Simulation summary

compound, space group, method, result, expt.
spinel Yb₂CdS₄, -, revPBE+D3, lattice parameter along the a axis 11.023 Å, a = 11.04 Å (spinel)
cubic Co₂FeSi, Fm3̄m, revPBE+D3, lattice parameter along the a axis 5.545 Å, a = 5.64 Å (298 K)
La3LuSe6, Pnnm, AM05, lattice parameter along the a axis 14.558 Å; length of lattice vector b 17.513 Å; c-axis length 4.139 Å, "a = 14.62, b = 17.574, c = 4.154 Å (193 K, diffraction, on the paper's own axes)"
orthorhombic SrB₄O₇, Pmn2₁, r²SCAN, lattice parameter along the a axis 10.715 Å; c-axis length 4.240 Å, "a = 10.724, b = 4.447, c = 4.239 Å (diffraction, on the paper's own axes)"
orthorhombic LuCoC₂, Amm2, B3LYP, lattice parameter along the a axis 3.471 Å; length of lattice vector b 4.448 Å; c-axis length 6.055 Å, "a = 3.423, b = 4.489, c = 5.992 Å (orthorhombic CeNiC2-type, 298 K, Amm2 setting, single crystal XRD, on the paper's own axes)"
chiolite (Na₅Al₃F₁₄), -, PBE, lattice parameter along the a axis 7.136 Å; c-axis length 10.571 Å, "a = 7.019, c = 10.41 Å (chiolite)"
monoclinic KClO3, P21/m, BEEF-vdW, "lattice parameter along the a axis 4.808 Å; length of lattice vector b 5.731 Å; c-axis length 7.361 Å; ∠(a, c) 110.16 °", "a = 4.657, b = 5.591, c = 7.099 Å (single crystal, single-crystal X-ray diffraction, on the paper's own axes)"
orthorhombic K₂PdSe₁₀, Pbam, LDA, lattice parameter along the a axis 8.025 Å; length of lattice vector b 15.941 Å; c-axis length 10.706 Å, -
Ti₃SiC₂ MAX phase, -, revTPSS, lattice parameter along the a axis 3.056 Å; c-axis length 17.632 Å, "a = 3.067, c = 17.671 Å (312 MAX phase)"
TlBiS2, R-3m, HSE06, lattice parameter along the a axis 4.117 Å; c-axis length 22.305 Å, a = 4.15 Å (rhombohedral)
Ni, Fm-3m, LDA, lattice parameter along the a axis 3.424 Å, "a = 3.524 Å (face-centered cubic, 300 K)"
orthorhombic TiOBr, Pmmn, HSE06+D3, lattice parameter along the a axis 3.464 Å; length of lattice vector b 3.749 Å; c-axis length 8.349 Å, "a = 3.487, b = 3.787, c = 8.529 Å (diffraction, on the paper's own axes)"
Ce3Ga3Ge2O10S3, P-62c, vdW-DF-cx, lattice parameter along the a axis 10.078 Å; c-axis length 7.348 Å, -
Mo5Ge3, P63/mcm, optB88-vdW, lattice parameter along the a axis 7.456 Å; c-axis length 5.149 Å, -
skutterudite CoSb₃, -, r²SCANh, lattice parameter along the a axis 9.023 Å, "a = 9.034 Å (skutterudite, 298 K)"
TbFeO3, Pnma, PBE+D3, lattice parameter along the a axis 5.646 Å; length of lattice vector b 7.597 Å; c-axis length 5.272 Å, "a = 5.602, b = 7.635, c = 5.326 Å (diffraction, on the paper's own axes)"